Calculated properties

CdMnTe2 (space group #122) by GGA-PBEsol (remark: not the ground state) → largest spin moment on one atom 4.226 μB
TaFeSb (space group #216), with the lattice vectors of VFeSb by GGA-PBEsol → largest spin moment on one atom 0.000 μB
Ba2LaRuO6 (space group R-3), at 1.5 GPa by r²SCAN (remark: doubtful: differences from other cells or methods may come from unequal k-meshes, smearings or other settings) → largest spin moment on one atom 1.682 μB [experiment: Ba2LaRuO6 (P-1) at ambient pressure: ordered moment 1.96 μB (powder, for Ru, neutron diffraction)]
CoF2 (space group #136), (001) biaxial strain, ε∥ = -4.5%, ε⊥ = 0 by PBE+U → largest spin moment on one atom 2.670 μB [experiment: unstrained CoF2 (P42/mnm): ordered moment 2.57 μB (for Co, at a low temperature)]
VSe (space group #63) by GGA-PBEsol → largest spin moment on one atom 2.081 μB
CrBSnO5 (space group #152) by r²SCAN → largest spin moment on one atom 1.060 μB
LiMnAs (space group P4/nmm), +1% biaxial strain in the (001) plane, other dimensions held by GGA-PBE → largest spin moment on one atom 3.978 μB [experiment: unstrained LiMnAs (tetragonal, antiferromagnetic, P4/nmm): ordered moment 3.72 μB (for Mn, 1.6 K, neutron powder diffraction)]
TiF2 (space group #225) by revPBE → largest spin moment on one atom 1.513 μB
Ni9Al2Ge (space group #164) by GGA-PBE → largest spin moment on one atom 0.168 μB
MgCo2O3 (space group Immm) by r²SCAN → largest spin moment on one atom 2.590 μB
SrCaCo4O8 (space group #44) by r²SCAN → largest spin moment on one atom 2.760 μB
MnCl2 (space group #12) by LDA → largest spin moment on one atom 4.306 μB